Calculated properties

formula & space group & case & theory & remark & result & expt. \\
\hline
tetragonal ordered Ge0.5Si0.5MoSb & P-4m2 & - & DFT-PBEsol & without LO-TO splitting & highest zone-center phonon 326 cm-1 & - \\
YIrAl & P-62m & - & WC & - & formation energy -0.91 eV/atom & - \\
rhombohedral intermetallic PtIn & R-3m & - & DFT-r2SCAN & - & volume 17.7 Å³/atom & - \\
tetragonal AgCaO4Sb & I-4 & - & DFT-PBEsol & - & bulk modulus 38 GPa & - \\
cubic SrCaAuP (strontium calcium gold phosphide) & F-43m & - & DFT-PBEsol & - & hole mass (harmonic mean over directions) 0.130 m_e; shear modulus (Hill average) 28.87 GPa; Young's modulus (Hill average) 73.80 GPa; elastic constant C11 118.6 GPa; elastic constant C12 23.83 GPa & - \\
monoclinic KGaSe2 (potassium gallium selenide) & C2/c & +2.4% isotropic strain within the (001) plane & DFT-r2SCAN & - & lowest optical phonon at the zone centre (negative if imaginary) 24.50 cm⁻¹; mean electronic relative permittivity 4.058; long-wavelength refractive index (mean over directions) 2.014 & - \\
orthorhombic SrHfO3 (strontium hafnium oxide) & Cmcm & (010)-plane biaxial strain: +3%, cell clamped out of plane & optPBE-vdW & - & energy relative to the unstrained cell 25.64 meV/atom; mean in-plane stress, positive in tension 9.548 GPa & - \\
zinc-blende GaN & - & - & B3LYP & - & volume 11.7 Å³/atom & GaN (P63mc): volume = 11.52 Å³/atom (diffraction) \\
tetragonal intermetallic Sc3LiAl2 & P4/mmm & - & DFT-HSE06 & - & elastic constant C44 67.40 GPa; Poisson's ratio (Hill average) 0.207; longitudinal speed of sound in a polycrystal 6.393 km/s; transverse speed of sound in a polycrystal 3.884 km/s; elastic Debye temperature 471.5 K & - \\
orthorhombic Cl3FK2V & Immm & - & optB88-vdW & not the ground state & magnetic moment 0.43 μB/atom & - \\
hexagonal BrHOPb & P6_3mc & - & HSEsol+SOC & - & theoretical smallest direct gap 3.450 eV & - \\
cubic CaTiO3 & Pm-3m & - & DFT-r2SCAN & without LO-TO splitting & highest zone-center phonon 589 cm-1 & - \\
tetragonal BaO2 & I4/mmm & +1.5% uniaxial strain along [110] & DFT-PBEsol & without LO-TO splitting & highest zone-center phonon 920 cm-1 & unstrained BaO2 (I4/mmm): highest zone-centre phonon = 843 cm⁻¹ (powder, Raman) \\
CaAg3Si2 & Cmmm & - & DFT-r2SCAN & - & theoretical band gap 0.00 eV & - \\
tetragonal intermetallic HfZrAuAg & P4mm & - & HISS & - & theoretical band gap 0.00 eV & - \\
monoclinic CdSSe5Zn5 & Cm & shear strain of +2.4% between the [001] and [010] directions & Stillinger-Weber (force field) & - & energy relative to the unstrained cell 1.294 meV/atom; shear stress 0.746 GPa & - \\
orthorhombic ordered InAs0.4Sb0.6 & Imm2 & -3% isotropic strain within the (001) plane & r2SCAN+D4 & - & energy relative to the unstrained cell 13.13 meV/atom; mean in-plane stress, positive in tension -2.261 GPa & - \\
rhombohedral O12PY6 & R-3 & - & HSE12s & - & theoretical band gap 0.00 eV & - \\
hexagonal ZrLiSi (zirconium lithium silicide) & P-6m2 & - & DFT-HSE06 & - & volume 15.9 Å³/atom & - \\
monoclinic AlB3N3P & Cm & - & AM05 & doubtful: it includes the strain energy of another functional's geometry & formation energy -0.63 eV/atom & - \\
hexagonal intermetallic In2Sn & P6_3/mmc & - & DFT-PBEsol & - & formation energy 0.01 eV/atom & - \\
NaPd2H & Fd-3m & - & DFT-r2SCAN & - & formation energy -0.19 eV/atom & - \\
orthorhombic AuSnSb (gold tin antimonide) & Pmn2_1 & - & DFT (LDA) & - & density of states within about 0.2 eV of the Fermi level 0.395 states/eV per atom & - \\
monoclinic ordered In0.25Ga0.25Al0.5Sb & Cm & - & DFT (LDA) & - & volume 29.9 Å³/atom & - \\
monoclinic CF2GeLa2N4 & C2/m & - & DFT (LDA) & doubtful: it includes the strain energy of another functional's geometry & formation energy -1.59 eV/atom & - \\
trigonal ordered Cd0.5Zn0.5S0.25Se0.75 & P3m1 & - & DFT-r2SCAN & - & lattice constant a 4.111 Å; lattice constant c 13.59 Å; density 5.214 g/cm³; mean distance to the nearest neighbour 2.478 Å & - \\
cubic ordered Ba0.5Sr0.5FeN3 & Fm-3m & - & PBEsol+SOC & - & magnetic moment 0.61 μB/atom & - \\
orthorhombic K3NbO4 (potassium niobium oxide) & Imm2 & - & DFT-r2SCAN & - & volume 22.5 Å³/atom & - \\
trigonal BGa2P3 & P3m1 & -1.5% isotropic strain within the (0001) plane & TPSSh & - & theoretical smallest direct gap 1.742 eV & - \\
tetragonal HfN2OZr & I4mm & - & DFT-PBEsol & - & static dielectric constant 13.6 & - \\
monoclinic ordered In0.25Ga0.25Al0.5Sb0.25As0.75 & Cm & - & AM05 & doubtful: it includes the strain energy of another functional's geometry & formation energy -0.25 eV/atom & - \\
hexagonal intermetallic NbIrLi & P-62m & - & DFT-r2SCAN & - & volume 14.7 Å³/atom & - \\